Computed values

formula	space group	functional	result	expt.
senarmontite (O3Sb2)	-	r²SCAN	a-axis length 11.300 Å	a = 11.16 Å (D6_1 (cubic), diffraction)
BiCuOSe	P4/nmm	vdW-DF-cx	a-axis length 3.912 Å; c-axis length 8.909 Å	a = 3.927, c = 8.926 Å (powder XRD)
CaO6V2	C2/m	r2SCAN+D4	a-axis length 10.168 Å; unit-cell parameter b 3.638 Å; c-axis length 7.181 Å; unit cell parameter beta 103.11 degrees	a = 10.049, b = 3.671, c = 7.033 Å (powder XRD, on the paper's own axes)
La10OSe14	I41/acd	HSE06+D3	a-axis length 15.677 Å; c-axis length 20.717 Å	a = 15.92, c = 21.065 Å (293 K, diffraction)
A15 Nb3Ge	Pm-3n	LAK	a-axis length 5.215 Å	a = 5.142 Å (A15, unirradiated, as-deposited, partially disordered)
B11 ZrAg	P4/nmm	revPBE+D3	a-axis length 3.426 Å; c-axis length 6.519 Å	a = 3.47 Å (TiCu type (B11))
I4SeTl6	P4/mnc	SCAN	a-axis length 9.286 Å; c-axis length 9.766 Å	a = 9.18, c = 9.68 Å
rhombohedral Bi2Te3	-	optB88-vdW	a-axis length 4.449 Å; c-axis length 31.474 Å	a = 4.38, c = 30.45 Å (tetradymite, 298 K)
HfRh	Pm-3m	r2SCAN+D3	a-axis length 3.240 Å	a = 3.227 Å (CsCl type, X-ray diffraction)
cubic perovskite KMnF3	Pm-3m	optB88-vdW	a-axis length 4.194 Å	a = 4.189 Å (298 K, diffraction)
clathrate-I Au3Ba4Ge20	-	SCAN	a-axis length 10.786 Å	a = 10.799 Å (diffraction)
Ag5SbS4	Cmc21	GGA-PBEsol	a-axis length 7.687 Å; unit-cell parameter b 12.136 Å; c-axis length 8.573 Å	a = 7.873, b = 12.467, c = 8.583 Å (diffraction, on the paper's own axes)
parawollastonite-type CdO3Si	-	BLYP	a-axis length 7.119 Å; unit-cell parameter b 7.429 Å; c-axis length 15.543 Å; unit cell parameter beta 95.18 degrees	a = 6.946, b = 7.256, c = 15.07 Å (on the paper's own axes)
vacancy-ordered double perovskite Cs2I6Te	-	LAK	a-axis length 11.937 Å	a = 11.691 Å (single crystal, 293 K, single-crystal X-ray diffraction)
MgZn2-type GdRu2	-	r2SCAN+D4	a-axis length 5.258 Å; c-axis length 8.907 Å	a = 5.271, c = 8.904 Å (MgZn2 type)
Cs2HgSe2	Pbam	AM05	a-axis length 8.351 Å; unit-cell parameter b 10.515 Å; c-axis length 4.812 Å	a = 8.185, b = 10.33, c = 4.711 Å (100 K, diffraction, on the paper's own axes)
B12H10O24Zn	P21/c	vdW-DF-cx	a-axis length 11.498 Å; unit-cell parameter b 8.594 Å; c-axis length 8.678 Å; unit cell parameter beta 102.42 degrees	-
dwornikite (NiSO4·H2O)	-	optB86b-vdW	a-axis length 6.759 Å; unit-cell parameter b 7.664 Å; c-axis length 7.390 Å; unit cell parameter beta 117.21 degrees	a = 6.829, b = 7.605, c = 7.463 Å (monoclinic kieserite type (alpha), single crystal, 293 K, C2/c setting, single-crystal XRD, on the paper's own axes)
EuSe2	I4/mcm	r2SCAN0	a-axis length 6.413 Å; c-axis length 7.868 Å	a = 6.396, c = 7.859 Å (tetragonal, single crystal, 273 K, single-crystal X-ray diffraction)
ordered Ba0.5Sr0.5TiO3	Fm-3m	rVV10	a-axis length 7.985 Å	-
H3InO3	R-3	revPBE	a-axis length 11.593 Å; c-axis length 7.024 Å	-
orthorhombic YFeO3	Pnma	r2SCAN+U	a-axis length 5.601 Å; unit-cell parameter b 7.629 Å; c-axis length 5.285 Å	a = 5.576, b = 7.6, c = 5.28 Å (powder XRD, on the paper's own axes)
H2O2Sr	Pnma	PBE+D3	a-axis length 9.860 Å; unit-cell parameter b 3.909 Å; c-axis length 6.001 Å	-
CsCuS6	P-1	r2SCAN+D3	a-axis length 7.120 Å; unit-cell parameter b 10.649 Å; c-axis length 11.135 Å; unit-cell parameter α 74.37 degrees; unit cell parameter beta 85.75 degrees; unit-cell parameter γ 78.34 degrees	-